Calculated properties

crystal, symmetry, system, theory, remark, atomic volume [A^3/atom], measured
NbAg3, "P4/nmm, No. 129", -, PBEsol, -, 16.8, -
PbCdSe2, "Pmmn, No. 59", -, rev-vdW-DF2, -, 29.3, -
Lu4Pd5In, P4/mmm, -, SevenNet-l3i5 (machine-learned potential), -, 20.0, -
PbZn4S5, "I4/mmm, No. 139", -, N12, -, 18.2, -
CdZnTe2, "Pmm2, No. 25", -, HSE06, -, 32.1, -
Ba2LaTaO6, "P2_1/c, No. 14", +1.2% (010) biaxial strain, HSE06, -, 16.3, -
CuGePSe, "R3m, No. 160", -, SevenNet-l3i5 (machine-learned potential), -, 21.0, -
Ni2AuIn2, "P3m1, No. 156", -, r²SCAN, -, 16.8, -
PbGeAs2O8, C2/m, -, HSE06, -, 13.5, -
Mg2ZnAl, "P2_1/m, No. 11", "P21/m chemical order, 100% hetero-pairs", MACE-MPA-0 (machine-learned potential), -, 19.0, -
CuGa2Te4, "Ama2, No. 40", -, MACE-MPA-0 (machine-learned potential), -, 30.4, -
CsCuBr3, "I4/mmm, No. 139", uniaxial strain ∥ [001]: +1.6%, HSE06, -, 33.5, unstrained CsCuBr3 (C2221): volume 30.98 Å³/atom (diffraction)
MnPd2, Cmcm, -, MACE-MPA-0 (machine-learned potential), not the ground state, 15.4, -
Au8Zn2Mg, "C2/m, No. 12", -, SOGGA11, -, 16.9, -
ScCu3P2, "P-3m1, No. 164", -, r²SCAN-L, -, 14.1, -
Ag2SiSeTe2, "Cmc2_1, No. 36", -, PET-OMat-S+D3(BJ) (machine-learned potential), -, 27.6, -